Calculated properties

ordered Mg₀.₂₅Zn₀.₇₅Se [P4̄3m], (110) face; r2SCAN+rVV10; electron affinity at the semilocal level 3.99 eV; ionization potential (semilocal DFT) 6.12 eV
NiP3 [Im-3], compare: mixture; PBEsol against the same mixture; PBEsol energy relative to the mixture of competing phases -41 meV atom⁻¹
SnMgAg₂S₄ [I4̄]; r2SCAN+rVV10; D_calc 4.29 g/cm³; formation energy with respect to competing phases 28 meV atom⁻¹; cohesive energy Ec 3.64 eV atom⁻¹
Ag₂BaSiSe₃S [Cm]; r2SCAN+rVV10; computed Eg 0.8 eV
Gd₃KO₂NI₃ [C2/m], site: Gd3; an estimate of Ce³⁺'s light (PBEsol ΔSCF and a learned potential's force constants, scaled to measurement); estimated Eem (Ce³⁺, 5d→4f) 2.42 eV
Mn₃N₄ [Pnma]; DFT-r2SCAN; net spin moment 0.0 Bohr magnetons per atom
PtSrBa [R3m]; r2SCAN+rVV10; formation enthalpy -0.6 eV atom⁻¹
Al₃La₅Ge₃O₁₈ [P1̄], (101̄) face; DFT-r2SCAN; surface energy σ 1.3 J/m²
RbCdCl3 [Pnma], (121) surface; r2SCAN+rVV10 (remark: perhaps lowered by a distortion); surface energy σ 0.4 J/m²
Al₂NiSiO₆ [R3]; r2SCAN+U; net spin moment 0.0 Bohr magnetons per atom
Ir₂Mn₃NaAs [P4/nmm]; DFT-r2SCAN; computed Eg 0.0 eV
AlMnSi [P4/nmm]; DFT-r2SCAN; D_calc 4.38 g/cm³; formation energy with respect to competing phases 37 meV atom⁻¹; cohesive energy Ec 4.11 eV atom⁻¹; total density of states (TDOS) at EF 0.30 per eV per atom